LiBa4Ga5Se12 (lithium barium gallium selenide) (space group P-42_1c, tetragonal) by HSE06+D3 => volume 26.4 Å³ per atom [measured: volume = 27.35 Å³/atom (93 K, diffraction)]
gahnite (Al2ZnO4), on the r2SCAN structure by HSE06 => calculated band gap 5.97 eV
chalcopyrite CdGeP2 (space group I-42d, tetragonal), on the r2SCAN structure by CAM-B3LYP => calculated band gap 4.04 eV [measured: band gap = 1.8 eV]
EuIrGe3 (europium iridium germanide) (space group I4mm, tetragonal) by vdW-DF2 => lattice constant a 4.647 Å, lattice constant c 10.411 Å [measured: a = 4.43, c = 10.041 Å (tetragonal BaNiSn3-type, powder XRD)]
SnGeS3 (space group P21/c) by BLYP (remark: it relaxed far from the starting structure) => volume 52.0 Å³ per atom [measured: volume = 24.47 Å³/atom (diffraction)]
BaSn5 (space group P6/mmm) by r²SCAN0 => volume 29.6 Å³ per atom
ZrW2O8 (zirconium tungsten oxide) (space group P2_13, cubic) by HSE06 => isotropic shear modulus 34.4 GPa, isotropic Young's modulus 92.6 GPa, isotropic Poisson's ratio 0.346, elastic constant C11 157 GPa, elastic constant C12 71.9 GPa, elastic constant C13 71.9 GPa [measured: C11 = 127.6 GPa (alpha, cubic, single crystal, 300 K, pulse-echo ultrasound), C12 = 75.5 GPa (0 K, resonant ultrasound)]
LiCa3OsO6 (lithium calcium osmium oxide) (space group R-3c, rhombohedral) by PBE0 => calculated least direct gap 3.50 eV
La4FeSb2Se10 (space group Pbcm) by HSE06+D3 (remark: D3 may have made this false) => calculated least direct gap 1.73 eV
ilmenite TiFeO3 (space group R-3, rhombohedral) by PBEsol, at 300 K with vibrations, on the crystal relaxed again in that => volume 10.2 Å³ per atom [measured: volume = 10.53 Å³/atom (diffraction)]
hedenbergite (FeCaSi2O6) by PBE+U => energy of formation -2.90 eV per atom [measured: formation enthalpy = -2838.8 kJ/mol (hedenbergite, 298 K)]
langasite-type TaGa3Sr3Si2O14 by HSE06 => electronic permittivity 3.09
antifluorite K2Se (space group Fm-3m, cubic) by revPBE+D3 => lattice constant a 7.630 Å [measured: a = 7.692 Å (antifluorite)]
SbAs (space group R3m, rhombohedral) by r²SCAN+D4 => volume 25.9 Å³ per atom [measured: SbAs (R-3m): volume = 25.35 Å³/atom (diffraction)]
NdScO3 (neodymium scandium oxide) (space group Pnma, orthorhombic) by PBEsol (remark: 4f levels left out) => calculated least direct gap 4.36 eV [measured: NdScO3 (Pnma): band gap = 5.52 eV (film, ellipsometry)]
EuF2 (space group Fm-3m) by vdW-DF2 => spin moment of Eu 6.73 μB
A15 AlNb3 by optB86b-vdW => net moment 0.00 μB per atom
CsLu7S11 (cesium lutetium sulfide) (space group Cmce, orthorhombic) by AM05 => lattice constant a 15.191 Å, lattice constant b 13.269 Å, lattice constant c 18.684 Å [measured: a = 15.228, b = 13.357, c = 18.777 Å (293 K, diffraction, on the paper's own axes)]
Pb (space group Fm-3m) by revPBE => bulk modulus 36 GPa [measured: bulk modulus = 43.4 GPa (fcc, adiabatic)]
NbNi3 (space group Pmmn) by revTPSS => volume 11.9 Å³ per atom [measured: volume = 12.44 Å³/atom (diffraction)]
FeSi-type OsSi by BEEF-vdW => lattice constant a 4.786 Å [measured: a = 4.729 Å]
BaLa2In2Se7 (barium lanthanum indium selenide) (space group Pbam, orthorhombic), on the r2SCAN+rVV10 structure by G₀W₀@r²SCAN, plus r²SCAN's shift by spin-orbit coupling => calculated band gap 1.82 eV
Li2B4O7 (space group I4_1cd, tetragonal) by PBE0 => lattice constant a 9.467 Å, lattice constant c 10.733 Å [measured: a = 9.47, c = 10.279 Å (diomignite)]
Nb3Se5Cl7 (space group P2_1/m, monoclinic), on the r2SCAN+rVV10 structure by G0W0 and the Bethe-Salpeter equation, for the lowest exciton, which may be dark or indirect => calculated optical gap 1.80 eV [measured: band gap = 1.49 eV (monoclinic, 300 K)]